DFT results

We ran HSE06 on Ga1 O6 P1 Sr2 (Fm-3m) and found that its calculated bandgap is 2.89 eV.

We ran HSE06 on CdHgZn2S4 (R3m) and found that its calculated bandgap is 1.66 eV.

We ran LDA on stannite Cu2ZnGeSe4 (I-42m) (+5.4% shear strain between [001] and [100]) and found that its calculated bandgap is 0.00 eV. As measured, unstrained Cu2ZnGeSe4 (tetragonal) has a band gap of 1.63 eV.

When Ba1 O3 Sb1 (R-3) is calculated with HSE06, the calculated bandgap is 1.65 eV. Experimentally, Ba1 O3 Sb1 (breathing-distorted cubic perovskite, Fm-3m) has a smallest direct gap of 2.54 eV (powder, 300 K, diffuse reflectance spectroscopy).

When ordered Ta0.5Nb0.5WMo4 (P-1) ((100) in-plane biaxial strain of -1.2%) is calculated with r2SCAN, the calculated bandgap is 0.00 eV.

When Hf2 N2 S1 (P-3m1) (uniaxial strain ε = +1.5% along [0001]) is calculated with PBE0, the calculated bandgap is 2.44 eV.

When Al1 As1 Cd1 Se1 (R3m) is calculated with B3PW91, the calculated bandgap is 2.27 eV.

When Cu1 Mg2 Sc2 (I4/mmm) (uniaxial strain ∥ [100]: -1.5%, transverse dimensions constant) is calculated with HSE03, the calculated bandgap is 0.00 eV.